Simulation summary

## beta-hafnium nitride bromide
hybrid DFT (HSE06) results
calculated electronic band gap: 2.87 eV

## LiClO4·H2O (space group P1)
DFT (r2SCAN) results
calculated electronic band gap: 6.66 eV

## BaClF (barium fluoride chloride) (space group P6_3/mmc)
r²SCAN0 results
calculated electronic band gap: 7.75 eV

## K1 La1 P2 S6 (space group Pc)
hybrid DFT (HSE06) results
calculated electronic band gap: 3.67 eV

## V2O5 (space group Fdd2)
DFT (r2SCAN) results
calculated electronic band gap: 3.18 eV
experiment: V2O5 (layered bulk V2O5, Pmmn): optical gap = 2.35 eV (optical measurement from earlier literature)

## Al1 O4 W1 (space group C2/m)
an optimally tuned hybrid with spin-orbit coupling results
calculated electronic band gap: 2.80 eV

## Cl2 F5 Fe2 Rb1 (space group I4/mmm)
hybrid DFT (HSE06) results
calculated electronic band gap: 3.36 eV

## double perovskite Ca2MnWO6
DFT (r2SCAN) results
calculated electronic band gap: 1.48 eV

## Ba1 Dy1 Nb1 O6 Sr1 (space group F-43m)
hybrid DFT (HSE06) results
remark: 4f levels left out
calculated electronic band gap: 4.55 eV

## In2 Ir2 Sr1 Zn1 (space group P6/mmm)
DFT (r2SCAN) results
calculated electronic band gap: 0.00 eV

## Li2 Sn1 (space group Fm-3m)
DFT (PBE) results
calculated electronic band gap: 0.00 eV

## F6 Hg1 Zn2 (space group Pmn2_1)
hybrid DFT (HSE06) results
calculated electronic band gap: 3.17 eV

## Cd1 Hg4 O5 (space group C2)
hybrid DFT (HSE06) results
calculated electronic band gap: 2.22 eV

## NaYS2 (sodium yttrium sulfide) (space group R-3m), start: r²SCAN
GW (G₀W₀@r²SCAN) results
calculated electronic band gap: 3.98 eV
experiment: NaYS2 (R-3m): band gap = 4.01 eV (doped, band edge in photoluminescence excitation)

## SiB6 (silicon hexaboride) (space group R-3m)
DFT (PBE) results
calculated electronic band gap: 0.00 eV
experiment: SiB6 (Pnnm): band gap = 0.5 eV (approximate)

## Cl6 Cu1 Fe1 (space group R3)
r²SCAN+U results
calculated electronic band gap: 0.94 eV

## inverse spinel nickel aluminum oxide (space group Imma)
DFT (r2SCAN) results
calculated electronic band gap: 3.01 eV
experiment: NiAl2O4 (spinel, Fd-3m): optical gap = 3.34 eV (ceramic, 298 K, UV-Vis absorption)

## Ag1 Hg1 Na1 O2 (space group I4mm)
hybrid DFT (HSE06) results
calculated electronic band gap: 0.50 eV

## Cd1 O2 Sr1 (space group Pmmm)
hybrid DFT (HSE06) results
calculated electronic band gap: 2.48 eV

## Hf2 O6 Pb1 Sr1 (space group R3)
DD-r²SCANH with spin-orbit coupling results
calculated electronic band gap: 4.83 eV

## F2 K2 O2 Pb1 (space group I4/mmm)
hybrid DFT (HSE06) results
calculated electronic band gap: 0.13 eV

## Br1 I4 Ta1 (space group P4/n)
hybrid DFT (HSE06) results
calculated electronic band gap: 1.94 eV

## Gd1 In1 Pt4 (space group C222_1)
DFT (r2SCAN) results
calculated electronic band gap: 0.00 eV

## Cd1 Hg1 Te2 (space group Pmc2_1)
hybrid DFT (HSE06) results
calculated electronic band gap: 0.76 eV

## Fe2 Mg3 Ni1 O8 (space group R-3m)
r²SCAN+U results
calculated electronic band gap: 1.15 eV

## ZrS3 (space group P21/m)
hybrid DFT (HSE06) results
calculated electronic band gap: 2.01 eV
experiment: optical gap = 2.17 eV (monoclinic, single crystal, optical transmission)

## Cs1 F6 K1 Zr1 (space group F-43m)
r²SCAN0 results
calculated electronic band gap: 10.64 eV

## Cl4 Li2 Mn1 (space group C2/m)
DFT (r2SCAN) results
calculated electronic band gap: 3.67 eV

## K3NiMn2O6 (space group C2/m)
r²SCAN+U+rVV10 results
calculated electronic band gap: 0.70 eV

## As2 S1 Se2 (space group Cm)
hybrid DFT (HSE06) results
calculated electronic band gap: 0.63 eV
experiment: As2 S1 Se2 (amorphous): optical gap = 1.94 eV

## Ba1 O4 Rb2 (space group I-42d)
hybrid DFT (HSE06) results
calculated electronic band gap: 4.52 eV

## F8 Ge1 Th1 (space group Pm)
r²SCAN+rVV10 results
calculated electronic band gap: 6.14 eV